DFT results

Sn2Si5C (Cmm2) | r2SCAN | lattice parameter along the a axis: 7.620 Å | lattice parameter b: 7.761 Å | c lattice constant: 5.512 Å | mass per unit volume: 3.972 g/cm³ | mean nearest-neighbor separation: 2.215 Å
ordered In0.8Ga0.2As0.2Sb0.8 (R3m) | r2SCAN | lattice parameter along the a axis: 4.516 Å | c lattice constant: 55.37 Å | mass per unit volume: 5.557 g/cm³ | mean nearest-neighbor separation: 2.726 Å
SbSO (I4/mmm), -1% uniaxial strain along [110] | r2SCAN | lattice parameter along the a axis: 3.808 Å | c lattice constant: 14.38 Å | mass per unit volume: 5.411 g/cm³ | mean nearest-neighbor separation: 2.198 Å | minimum first-shell distance around O: 2.270 Å | largest O–ligand distance in the first coordination shell: 2.270 Å
YMn2Sn2 (Fmmm) | r2SCAN | lattice parameter along the a axis: 6.100 Å | lattice parameter b: 6.098 Å | c lattice constant: 12.11 Å | mass per unit volume: 6.430 g/cm³ | mean nearest-neighbor separation: 2.837 Å | average distance from Sn to its 5 nearest neighbors: 2.723 Å
MgSn5 (P-62m) | PBEsol | lattice parameter along the a axis: 5.690 Å | c lattice constant: 5.418 Å | mass per unit volume: 6.754 g/cm³ | mean nearest-neighbor separation: 3.248 Å | largest Sn–ligand distance in the first coordination shell: 3.323 Å
Mg2SnSiN4 (I-42m) | r2SCAN | lattice parameter along the a axis: 4.511 Å | c lattice constant: 9.483 Å | mass per unit volume: 4.327 g/cm³ | mean nearest-neighbor separation: 1.881 Å | minimum first-shell distance around N: 1.766 Å | largest N–ligand distance in the first coordination shell: 1.766 Å
Li2LuO6I (R-3), at 8 GPa | r2SCAN | lattice parameter along the a axis: 5.031 Å | c lattice constant: 14.50 Å | mass per unit volume: 6.454 g/cm³ | mean nearest-neighbor separation: 1.899 Å | mean Lu-site bond distance (CN = 6): 2.176 Å
CaZn2TeO6 (R3) | r2SCAN | lattice parameter along the a axis: 5.329 Å | c lattice constant: 14.40 Å | mass per unit volume: 5.547 g/cm³ | mean nearest-neighbor separation: 1.977 Å
ordered Si0.5Sn0.5 (P-6m2), +0.8% biaxial strain in the (0001) plane | HSE06 | lattice parameter along the a axis: 4.260 Å | c lattice constant: 6.961 Å | mass per unit volume: 4.455 g/cm³ | mean nearest-neighbor separation: 2.491 Å | minimum first-shell distance around Si: 2.372 Å | largest Si–ligand distance in the first coordination shell: 2.611 Å
RbCrSe2 (R3m) | HSE06 | lattice parameter along the a axis: 3.851 Å | c lattice constant: 23.25 Å | mass per unit volume: 4.928 g/cm³ | mean nearest-neighbor separation: 2.781 Å | average distance from Se to its 3 nearest neighbors: 2.589 Å
BaPbBO3Br (P3), -2.4% biaxial strain in the (0001) plane | r2SCAN | lattice parameter along the a axis: 4.994 Å | c lattice constant: 7.353 Å | mass per unit volume: 5.053 g/cm³ | mean nearest-neighbor separation: 1.955 Å | minimum first-shell distance around Ba: 2.557 Å | largest Ba–ligand distance in the first coordination shell: 2.557 Å
K2GeCl6 (I4/m) | r2SCAN | lattice parameter along the a axis: 6.886 Å | c lattice constant: 9.906 Å | mass per unit volume: 2.570 g/cm³ | mean nearest-neighbor separation: 2.534 Å | minimum first-shell distance around Cl: 2.305 Å | largest Cl–ligand distance in the first coordination shell: 2.312 Å
ordered Cs0.4Li0.6At (C2/m), +2.4% biaxial strain in the (100) plane | HSE06 | lattice parameter along the a axis: 16.95 Å | lattice parameter b: 4.980 Å | c lattice constant: 11.60 Å | mass per unit volume: 5.025 g/cm³ | mean nearest-neighbor separation: 3.102 Å | minimum first-shell distance around At: 2.810 Å
Li2TiN2 (P-3m1), +1.2% uniaxial strain along [1-100] | r2SCAN | lattice parameter along the a axis: 3.091 Å | c lattice constant: 5.356 Å | mass per unit volume: 3.388 g/cm³ | mean nearest-neighbor separation: 1.993 Å | minimum first-shell distance around Ti: 2.103 Å | largest Ti–ligand distance in the first coordination shell: 2.124 Å
B19 TiPt, +2% biaxial strain in the (001) plane | r2SCAN | lattice parameter along the a axis: 4.694 Å | lattice parameter b: 2.816 Å | c lattice constant: 4.781 Å | mass per unit volume: 12.77 g/cm³ | mean nearest-neighbor separation: 2.727 Å | minimum first-shell distance around Ti: 2.727 Å [expt.: TiPt (Pmma): a = 4.59 Å (powder, X-ray diffraction, on the paper's own axes)]
W3MoS4Te4 (P3m1) | r2SCAN+D3(BJ) | lattice parameter along the a axis: 3.339 Å | c lattice constant: 26.62 Å | mass per unit volume: 8.309 g/cm³ | mean nearest-neighbor separation: 2.544 Å | minimum first-shell distance around S: 2.424 Å | largest S–ligand distance in the first coordination shell: 2.448 Å
B2PAs (P-4m2), at 16 GPa | r2SCAN | lattice parameter along the a axis: 3.199 Å | c lattice constant: 4.528 Å | mass per unit volume: 4.570 g/cm³ | mean nearest-neighbor separation: 1.943 Å | minimum first-shell distance around B: 1.926 Å | largest B–ligand distance in the first coordination shell: 1.994 Å
SrPdH4 (Immm) | r2SCAN | lattice parameter along the a axis: 4.174 Å | lattice parameter b: 5.032 Å | c lattice constant: 7.056 Å | mass per unit volume: 4.439 g/cm³ | mean nearest-neighbor separation: 1.807 Å | minimum first-shell distance around H: 1.632 Å
ordered Cd0.2Zn0.8Se0.8Te0.2 (R3m), -0.8% biaxial strain in the (11-20) plane | r2SCAN | lattice parameter along the a axis: 4.096 Å | c lattice constant: 50.71 Å | mass per unit volume: 5.488 g/cm³ | mean nearest-neighbor separation: 2.485 Å | minimum first-shell distance around Te: 2.615 Å | largest Te–ligand distance in the first coordination shell: 2.731 Å
ordered ZnGa0.5Al0.5 (C2/m), at 4 GPa | r2SCAN | lattice parameter along the a axis: 9.156 Å | lattice parameter b: 2.768 Å | c lattice constant: 4.747 Å | mass per unit volume: 6.372 g/cm³ | mean nearest-neighbor separation: 2.729 Å | minimum first-shell distance around Al: 2.740 Å
FeRu3Ga12 (Amm2), +1.2% biaxial strain in the (001) plane | HSE06 | lattice parameter along the a axis: 6.725 Å | lattice parameter b: 9.144 Å | c lattice constant: 9.002 Å | mass per unit volume: 7.174 g/cm³ | mean nearest-neighbor separation: 2.427 Å | minimum first-shell distance around Ru: 2.397 Å
V2Ru3 (I4/mmm) | r2SCAN | lattice parameter along the a axis: 2.983 Å | c lattice constant: 15.26 Å | mass per unit volume: 9.913 g/cm³ | mean nearest-neighbor separation: 2.498 Å
Co3Si (P6_3/mmc), -1.2% uniaxial strain along [0001] | r2SCAN | lattice parameter along the a axis: 4.906 Å | c lattice constant: 3.862 Å | mass per unit volume: 8.452 g/cm³ | mean nearest-neighbor separation: 2.395 Å | minimum first-shell distance around Co: 2.394 Å | largest Co–ligand distance in the first coordination shell: 2.454 Å [expt.: unstrained Co3Si (P63/mmc): a = 4.98, c = 4.07 Å (powder)]
BeLi2Br4 (I-42m) | r2SCAN | lattice parameter along the a axis: 5.982 Å | c lattice constant: 10.29 Å | mass per unit volume: 3.089 g/cm³ | mean nearest-neighbor separation: 2.293 Å